Computed values

## Cu2ScAlO4 [P-3m1]
r2SCAN meta-GGA results
computed E_g^dir: 2.463 eV

## SnWO5 [Pmc21], -2% uniaxial strain along [001]
r2SCAN meta-GGA results
longest O bond length in the first coordination shell: 1.978 angstrom
mean lateral strain ε_lat: 0.286 %

## ScIn2AlN4 [Pmmm]
DFT (PBE) results
atomic volume: 12 Å³ per atom

## rock-salt scandium monosulphide [Fm-3m]
PET-OMAD-S (machine-learned potential) results
atomic volume: 17 Å³ per atom
expt.: volume 17.23 Å³/atom (diffraction)

## VReS2Se2, atomically thin sheet
WC results
computed band gap: 1.2 eV

## PdNi [Pmmn], spins alternating (110) planes
r2SCAN meta-GGA results
largest local magnetic moment (spin contribution): 0.881 μ_B

## PdF2-type magnesium difluoride
GW (G0W0@PBEsol) results
computed band gap: 11.2 eV
expt.: MgF2 (P42/mnm): band gap 12.4 eV (reflectance)

## Mn2NbMoO8 [Pm]
DFT (PBE) results
spin polarisation of the electronic states near the Fermi level: 15.06 %

## HfMoN2 [P-3m1]
DFT (PBE) results
formation enthalpy: -0.8 eV/atom

## thulium nickel borocarbide [I4/mmm], +3% shear strain between [001] and [100]
DFT (PBE) results
computed band gap: 0.0 eV
expt.: unstrained TmNi2B2C (I4/mmm): band gap 0 eV (a metal, no gap)

## MgAl [R-3m], +1.5% uniaxial strain along [1-100]
PBE+D3(BJ) results
average DOS within approximately ±0.2 eV of the Fermi level: 0.410 states/eV per atom
average band velocity magnitude at E_F: 11.79 10⁵ m/s

## AgPbSi [P63/mmc]
r2SCAN meta-GGA results
atomic volume: 22 Å³ per atom